Computed values

ScNbO4 (scandium orthoniobate) (#36), +2.4% biaxial strain parallel to (001) by r2SCAN meta-GGA → lowest ω_opt(Γ) (< 0 if imaginary) -31.34 cm-1
wurtzite cadmium(II) telluride (#186) by PET-MAD-S 1.6 (machine-learned potential) → lowest ω_opt(Γ) (< 0 if imaginary) 30.51 cm-1
CaFeO3 (Pm-3m), on the lattice of BaFeO3 by PET-OMat-S (machine-learned potential) → lowest ω_opt(Γ) (< 0 if imaginary) -107.7 cm-1
HfTaMo4 (#65) by PET-MAD-S 1.6 (machine-learned potential) → lowest ω_opt(Γ) (< 0 if imaginary) 132.4 cm-1
In2NP (#156) by r2SCAN meta-GGA → lowest ω_opt(Γ) (< 0 if imaginary) 32.38 cm-1
3R-LaCuO2, uniaxially strained by +3% along [11-20] by HSE06 hybrid DFT → lowest ω_opt(Γ) (< 0 if imaginary) 111.1 cm-1
ZrV3C2N2 (#47) by PET-OMAD-S (machine-learned potential) → lowest ω_opt(Γ) (< 0 if imaginary) -173.2 cm-1
AuAgSn4 (#10) by DFT (PBEsol) → lowest ω_opt(Γ) (< 0 if imaginary) 31.28 cm-1
Ca3Sc2O6 (I4/mmm), at 6 GPa by r2SCAN meta-GGA → lowest ω_opt(Γ) (< 0 if imaginary) -100.6 cm-1, average ε∞ 3.815, isotropically averaged refractive index n(λ → ∞) 1.953, ne − no -0.001
Sn4TiS4Se6 (#156), pressure: 4 GPa by r²SCAN+D3(BJ) → lowest ω_opt(Γ) (< 0 if imaginary) 20.16 cm-1
scheelite-type BaMoO4 (I41/a) by r2SCAN meta-GGA → lowest ω_opt(Γ) (< 0 if imaginary) 77.16 cm-1, average ε∞ 3.376, isotropically averaged refractive index n(λ → ∞) 1.837, ne − no -0.006
NaCu2VSe4 (#111), lattice parameters set to AgCu2VSe4 values by DFT (PBEsol) → lowest ω_opt(Γ) (< 0 if imaginary) 18.18 cm-1
Mo2CuAl (#139) by PET-OMAD-S (machine-learned potential) → lowest ω_opt(Γ) (< 0 if imaginary) 139.2 cm-1
ScB3N4 (#6) by DFT (PBEsol) → lowest ω_opt(Γ) (< 0 if imaginary) -182.1 cm-1
Cd2Hg2ZnTe5 (R3m) by r2SCAN meta-GGA → lowest ω_opt(Γ) (< 0 if imaginary) 17.22 cm-1, Tr(κL)/3 at 300 K 1.272 W/(m·K), in-plane (⊥ c) lattice thermal conductivity at 300 K 1.472 W/(m·K), average κL at 300 K (isotopically pure) 1.280 W/(m·K)
AgCuN2 (#12) by DFT (PBEsol) → lowest ω_opt(Γ) (< 0 if imaginary) 136.9 cm-1
MgCd2STe2 (#156) by r2SCAN meta-GGA → lowest ω_opt(Γ) (< 0 if imaginary) 26.62 cm-1
LiH (lithium hydride) (#160), -3% biaxial strain parallel to (0001) by r2SCAN meta-GGA → lowest ω_opt(Γ) (< 0 if imaginary) 231.3 cm-1, average ε∞ 3.804, isotropically averaged refractive index n(λ → ∞) 1.950, ne − no 0.030; vs expt.: unstrained LiH (Fm-3m): electronic permittivity 3.6 (low temperature), refractive index 1.9 (prism indices at 436-589 nm extrapolated to infinite wavelength)
YAlO3 (yttrium monoaluminate) (#156) by GAM → lowest ω_opt(Γ) (< 0 if imaginary) 120.9 cm-1, average ε∞ 3.631, isotropically averaged refractive index n(λ → ∞) 1.905, ne − no -0.135; vs expt.: YAlO3 (Pnma): refractive index 1.95 (single crystal, at 370 nm, Ce-activated), size of the birefringence 0.017 (single crystal, at 589 nm); YAlO3 (orthorhombic distorted perovskite (Pbnm), Pnma): electronic permittivity 3.677 (single crystal, along a, 300 K, spectroscopic ellipsometry)
TeSe3O (P1), +1% biaxial strain in the (010) plane by r2SCAN meta-GGA → lowest ω_opt(Γ) (< 0 if imaginary) 35.21 cm-1
TiZrC (#156) by r2SCAN meta-GGA → lowest ω_opt(Γ) (< 0 if imaginary) 210.8 cm-1, phonon-limited basal-plane resistivity at 300 K 21.76 μΩ cm, phonon-induced electrical resistivity in the c direction at 300 K 50.16 μΩ cm, electron-phonon interaction constant lambda 0.276, electronic mean free path ℓ at 300 K 6.604 nm
ordered Sn0.5Ge1.5C (#8) by SevenNet-0 (machine-learned potential) (remark: doubtful: it relaxed to a cell whose proportions differ from the given one's by over 8%) → lowest ω_opt(Γ) (< 0 if imaginary) 46.57 cm-1
AgCd2GaTe4 (I-42m) by r2SCAN meta-GGA → lowest ω_opt(Γ) (< 0 if imaginary) 32.41 cm-1
InGeO3 (#162) by PET-MAD-S 1.6+D3(BJ) (machine-learned potential) → lowest ω_opt(Γ) (< 0 if imaginary) 83.95 cm-1, Tr(κL)/3 at 300 K 20.47 W/(m·K), in-plane (⊥ c) lattice thermal conductivity at 300 K 23.18 W/(m·K), phonon thermal conductivity along the c-axis at 300 K 15.06 W/(m·K), average κL at 300 K (isotopically pure) 20.70 W/(m·K)